Calculated properties

D019 Fe3Ga (space group P63/mmc), (10-10) surface, 8.8 Å film; DFT (PBEsol); E_surf 2.03 J/m^2
ordered HgS0.6Se0.4 (space group C2), (100) facet, 9.5 Å slab; HISS+SOC; theoretical minimum direct energy gap 2.362 eV
Sc8Ge3BiTe4 (space group R-3m), Si_Ge defect, sublattice concentration 1/6; hybrid DFT (HSE06); substitution energy 0.36 eV
KAgF5 (space group C2/m); DFT (PBEsol); E_form -1.54 eV/atom
Ga3ZnZr2 (space group R-3m), Hf_Zr defect, sublattice concentration 1/8; hybrid DFT (HSE06); N(E) within ~0.4 eV of EF 0.375 states/eV per atom
sodium hydrogen difluoride (space group Pnnm), (001) facet, 10.3 Å slab; DFT (PBEsol); electron affinity 1.52 eV
Cu3TiHf (space group P4/nmm); r²SCAN+SOC; N(E) within ~0.2 eV of EF 0.471 states/eV per atom
VSiSb (space group P4/nmm), (100) facet, 5.3 Å slab; HSE12s; theoretical band-gap energy 0.00 eV
AlGa6InN8 (space group F-43m), In_i[0] defect, supercell size: 32 atoms, reference: pure elements; optB88-vdW (remark: doubtful: it includes the strain energy of another functional's geometry); energy of formation 10.77 eV
SnRhLu (space group P-62m); hybrid DFT (HSE06); theoretical band-gap energy 0.00 eV
AlRh2W (space group P4/mmm); PET-MAD-S 1.6 (machine-learned potential); volume 13.9 Å³/atom
AlGa5AsSb5 (space group P3m1), Cd_Ga defect (site 2 of 5), sublattice concentration 1/15; DFT (r2SCAN); substitution energy 0.71 eV
LaGe (space group Pnma), Ga substituting for Ge, 12.5% Ga; DFT (PBEsol); N(E) within ~0.4 eV of EF 0.816 states/eV per atom
PdIrSr4 (space group C2/c), (001) facet, 6.4 Å slab; r²SCAN+SOC; N(E) within ~0.2 eV of EF 0.740 states/eV per atom
PtSeTe (space group P2_1/m), (010) facet, 3.9 Å slab; DFT (PBEsol); E_surf 0.70 J/m^2
zircon-type samarium chromate(V); MACE-MPA-0 (machine-learned potential); volume 14.4 Å³/atom [experiment: volume = 13.88 Å³/atom (diffraction)]
Al2Ti2Ag3Co (space group C222); DFT (r2SCAN); N(E) within ~0.4 eV of EF 0.616 states/eV per atom
YFrPo2 (space group P6_3/mmc), V_Po[0] defect, supercell size: 32 atoms; mBEEF (remark: doubtful); total spin magnetic moment of the cell 0.296 μ_B; max. atomic spin moment ms 0.032 μ_B
Gd2CCl (space group R-3m); hybrid DFT (HSE06); magnetic moment 3.63 μ_B/atom
NbTa3O8F4 (space group Pmm2); DFT (PBEsol); ΔE_mix vs. Imma TaO2F and Imma NbO2F -0.833 meV/atom
PdSr3 (space group Cmcm), Hf_Sr defect (14-fold site), sublattice concentration 1/18; r²SCAN+SOC (remark: doubtful: it includes the strain energy of another functional's geometry); substitution energy 1.90 eV
Al2Ta3 (space group P4/mbm), (101) facet, 10.8 Å slab; PET-OMAD-S (machine-learned potential); E_surf 2.61 J/m^2
ScInO (space group R-3m); DFT (PBEsol); N(E) within ~0.2 eV of EF 0.349 states/eV per atom
ordered AlAs0.75Sb0.25 (space group I2_12_12_1), V_Al[0] defect (next to 2 As and 2 Sb), supercell size: 32 atoms; DFT (r2SCAN); average nearest-neighbor outward relaxation at the defect site -0.198 angstrom; maximum host-atom displacement 0.465 angstrom
Bi2ZrHf3As2 (space group P3m1), (11-20) facet, 9.8 Å slab; DFT (r2SCAN); N(E) within ~0.2 eV of EF 0.423 states/eV per atom
MnSe (space group P63/mmc); hybrid DFT (HSE06) (remark: not the ground state); max. atomic spin moment ms 4.392 μ_B
Cd12GdLa3 (space group P-6m2); DFT (r2SCAN); N(E) within ~0.4 eV of EF 0.625 states/eV per atom; degree of spin polarisation around EF -2.57 %; max. atomic spin moment ms 7.322 μ_B; ΔE_mix vs. P63/mmc GdCd3 and P63/mmc LaCd3 5.212 meV/atom
Au2Ag3Zn6 (space group C2/m), (100) surface, 6.2 Å film; DFT-LDA (remark: doubtful); N(E) within ~0.2 eV of EF 0.264 states/eV per atom
ZnIrSr2 (space group R3m), Sr_i[0] defect, supercell size: 28 atoms, reference: pure elements; DFT (r2SCAN); energy of formation 1.85 eV
ferrous pseudobrookite (iron dititanate), (001) facet, 5.0 Å slab; HISS; max. atomic spin moment ms 3.541 μ_B
Cu7Pd (space group Fm-3m); DFT (r2SCAN); lattice parameter along the a axis 7.258 angstrom
TaRhGe (space group Pnma); hybrid DFT (HSE06); theoretical band-gap energy 0.00 eV